First-principles data

| Compound | Space group | System | observed | Functional | Result |
|---|---|---|---|---|---|
| post-perovskite magnesium metagermanate | - | +1% biaxial strain parallel to (001), zero out-of-plane strain | - | PBEsol | me* 0.27 m0 |
| AsP₃ | R3m, no. 160 | -2.25% biaxial strain parallel to (0001), zero out-of-plane strain | - | LDA | DOS near EF (about ±0.2 eV) 0.241 states/eV per atom; average band velocity magnitude at EF 6.323 10⁵ m/s |
| scandium(III) telluride | Fddd, no. 70 | +1% equibiaxial strain in (100) | unstrained Sc2Te3 (Fddd): volume = 29.41 Å³/atom (298 K, diffraction) | PBEsol | atomic volume 29 Å3/atom |
| ZrNiAgSi₂ (zirconium nickel silver silicide) | I-4m2, no. 119 | - | - | r2SCAN+rVV10 | DOS near EF (about ±0.2 eV) 0.305 states/eV per atom |
| Ca2BO3F | R-3c | - | - | HSE06 | formation energy from the elements -3.1 eV atom⁻¹ |
| SiHCl3 | P63 | at 2 GPa | - | TASK | calculated smallest direct gap 7.983 eV |
| URh₂Si₂ (uranium rhodium silicide) | Fmmm, no. 69 | +0.75% equibiaxial strain in (110) | unstrained URh2Si2 (ThCr2Si2 type, I4/mmm): ordered moment = 1.95 μB (for U) | HSE06 | DOS near EF (about ±0.4 eV) 0.335 states/eV per atom; largest local spin magnetic moment μ_spin 2.092 Bohr magnetons |
| BaCa₂NP | P4/mmm, no. 123 | - | - | SevenNet-l3i5 (machine-learned potential) | formation energy from the elements -0.8 eV atom⁻¹ |
| Nb₃VSe₁₀ (niobium vanadium selenide) | Pm, no. 6 | -1% equibiaxial strain in (001) | - | rev-vdW-DF2 | DOS near EF (about ±0.4 eV) 0.257 states/eV per atom; strain-induced change in total energy 1.460 meV/atom; average in-plane stress (σxx + σyy)/2 (tensile > 0) -0.921 GPa |
| Cu₂GaFeO₄ (copper gallium iron oxide) | P-6m2, no. 187 | +2.25% [1-100]/[0001] shear strain | - | PBEsol | DOS near EF (about ±0.4 eV) 0.367 states/eV per atom; spin polarisation of the electronic states near the Fermi level -91.11 %; largest local spin magnetic moment μ_spin 0.922 Bohr magnetons |
| intermetallic RhAgCu₂ | Pmm2, no. 25 | - | - | r2SCAN | DOS near EF (about ±0.2 eV) 0.671 states/eV per atom; Hill shear modulus 50.28 GPa; E_Hill 137.0 GPa; Poisson's ratio (Hill) 0.362; speed of sound (longitudinal, polycrystalline) 4.749 km s⁻¹; isotropic aggregate VS 2.206 km s⁻¹ |
| V₂WSi₆ (vanadium tungsten silicide) | C222, no. 21 | -1% strain applied along the [001] axis | - | HSE06 | calculated Eg 0.0 eV |
| CaSnAs₂O₈ | C2/m, no. 12 | - | - | HSEsol | calculated smallest direct gap 4.218 eV |
| PdNi2B | Cmcm | - | - | PBEsol | DOS near EF (about ±0.2 eV) 0.632 states/eV per atom |
| Ba2Cu3O5 | Immm | - | - | r2SCAN | formation energy from the elements -1.6 eV atom⁻¹ |
| MoSe2 | P-6m2 | at 2 GPa | MoSe2 (P63/mmc): electron mass = 0.8 m_e (monolayer) | r2SCAN+D3(BJ) | me* 0.56 m0 |